First-principles data

1. Au6Ag5Ge [Immm], (001) surface, 18.3 Å film: r²SCAN mean distance to the nearest neighbour 2.850 Å, distance between the film's outermost nuclei 16.72 Å, shortest distance between two atoms 2.693 Å
2. trigonal TaNb2SiC4 [P3m1, trigonal], neutral Ta-on-Si antisite defect (Ta_{Si}), 32-atom cell, μ_i = μ_i(pure element): GGA-PBEsol formation energy -0.2 eV
3. tetragonal HfZr2Pd [P4/mmm, tetragonal]: r²SCAN lattice constant a 3.283 Å, lattice constant c 7.584 Å
4. BiRhBr6, neutral Rh vacancy (V_{Rh}) in a sheet, 32-site supercell: r²SCAN ionization potential 6.9 eV
5. tetragonal HfTi4NbN6 [P4/mmm, tetragonal], Zr substitutional on Ti (Zr_{Ti}) (site 2 of 2), 1 in every 16 substituted: GGA-PBEsol substitution energy 0.2 eV
6. MnCo2Sn [Fm-3m], Pb substituting for Mn, 1 in 8: BEEF-vdW density of states within about 0.4 eV of the Fermi level 0.414 states/eV per atom, spin polarisation near the Fermi level 42.08 %, net spin moment of the cell 37.18 μB, largest spin moment on one atom 3.261 μB
7. triclinic Ga8Te3Se4S [P1, triclinic], Bi substitutional on Te (Bi_{Te}) (site 1 of 3), 1 in every 6 substituted: r2SCAN+D3(BJ) (remark: doubtful: it includes the strain energy of another functional's geometry) substitution energy 1.5 eV
8. 1T-NbS2: SCAN+rVV10 density of states within about 0.4 eV of the Fermi level 0.514 states/eV per atom
9. orthorhombic ordered Sn0.75Si0.25O2 [Immm, orthorhombic], neutral O interstitial (O_{i}), 36-site supercell: r2SCAN+D3(BJ) computed widest gap near the Fermi level 2.455 eV, computed gap between filled and empty levels 2.455 eV
10. rhombohedral TiW [R3, rhombohedral]: r2SCAN+SOC density of states within about 0.4 eV of the Fermi level 0.941 states/eV per atom
11. tungstenite (WS2) [P63/mmc, hexagonal], atomically thin sheet, 1L nanosheet: r2SCAN+rVV10 electron affinity 4.0 eV [observed: WS2 (R3m): electron affinity 3.62 eV (film, 1 layer, inverse photoemission with UPS)]
12. orthorhombic Ta3W2Mo [Cmmm, orthorhombic], (0 1 0)-oriented surface, 13.6 Å thick layer: r²SCAN work function 4.8 eV
13. trigonal MoZnInF6 [P312, trigonal], (11-20)-oriented surface, 11.0 Å thick layer: r2SCAN+rVV10 largest spin moment on one atom 1.952 μB
14. rhombohedral BaMoF6 [R-3m, rhombohedral], (11-20)-oriented surface, 3.7 Å thick layer: PBEsol+SOC (remark: doubtful: differences from other cells or methods may come from unequal k-meshes, smearings or other settings) largest orbital moment on one atom, in size 0.280 μB
15. orthorhombic ordered Rb0.5K0.5Au [Amm2, orthorhombic], (0 1 0)-oriented surface, 4.7 Å thick layer: r²SCAN electron affinity 1.4 eV
16. NiV2Se4 [C2/m], (010) surface, 8.3 Å film: GGA-PBEsol work function 4.9 eV
17. K2CdSnS4 [C2], (100) surface, 14.2 Å film: LDA ionization potential 5.7 eV
18. cubic DyTl3 [Pm-3m, cubic], Cd substitutional on Tl (Cd_{Tl}), 1 in every 24 substituted: HSE06 (remark: doubtful: the cells may be in different spin or electronic states, so their differences needn't come from the stated change) density of states within about 0.4 eV of the Fermi level 0.288 states/eV per atom, spin polarisation near the Fermi level 0.59 %, net spin moment of the cell 40.85 μB, largest spin moment on one atom 5.098 μB
19. orthorhombic Hf4InBi [Cmmm, orthorhombic]: r²SCAN computed band gap 0.0 eV
20. tetragonal SrBeAsH [P4/nmm, tetragonal], neutral Be vacancy (V_{Be}), 32-site supercell: HSE06 computed widest gap near the Fermi level 1.361 eV, computed gap between filled and empty levels 0.000 eV
21. Pd2Au2Bi [P4/mbm], (100) surface, 7.2 Å film: r2SCAN+SOC density of states within about 0.2 eV of the Fermi level 0.430 states/eV per atom
22. trigonal LaVN2 [P3121, trigonal], (10-10)-oriented surface, 16.0 Å thick layer: LDA work function 3.5 eV
23. rhombohedral ScTlTe2 [R-3m, rhombohedral], Br substitutional on Te (Br_{Te}), 1 in every 14 substituted: PET-MAD-S 1.6 (machine-learned potential) substitution energy -0.8 eV
24. SnN2 [Pa-3], neutral N vacancy, 24-atom cell, Sn-rich: GGA-PBEsol formation energy 1.4 eV
25. hexagonal Ti6CuSe2 [P-62m, hexagonal]: GGA-PBEsol density of states within about 0.4 eV of the Fermi level 0.767 states/eV per atom
26. tetragonal ordered Rb0.5Li0.5Br [P4/nmm, tetragonal], Se substitutional on Br (Se_{Br}) (6-fold site), 1 in every 16 substituted: GGA-PBEsol net spin moment of the cell 1 μB, largest spin moment on one atom 0.546 μB
27. CaF2 [Pnma], neutral H interstitial, 24-atom cell: HSE06 computed widest gap near the Fermi level 4.378 eV, computed gap between filled and empty levels 4.378 eV, net spin moment of the cell 1 μB [observed: undoped CaF2 (Fm-3m): band gap 12.0 eV]
28. YNiP [P63/mmc]: r²SCAN density of states within about 0.4 eV of the Fermi level 0.441 states/eV per atom
29. YSc5InN7 [Cm], neutral N vacancy (site 7 of 7), 28-atom cell: HSE06 computed widest gap near the Fermi level 1.223 eV, computed gap between filled and empty levels 0.000 eV
30. orthorhombic CrMoPt2Pd2 [Pmm2, orthorhombic]: GGA-PBEsol computed band gap 0.0 eV
31. orthorhombic BaNb2O6 [Pbam, orthorhombic], (1 0 0)-oriented surface, 9.1 Å thick layer: r2SCAN+D3(BJ)-ATM electron affinity 3.4 eV
32. tetragonal SrBe2N2 [I4/mcm, tetragonal], (1 0 0)-oriented surface, 11.2 Å thick layer: HSE06 surface energy 2.2 J/m²